Computed values

Formula; Space group; System; experiment; Functional; Ionization energy [eV]
delta-CsPbI₃(010); #62; 7.1 Å slab; CsPbI3 (orthorhombic perovskite, Pnma): ionisation energy 6.25 eV (film, UPS with fitted band onset); r2SCAN; 6.09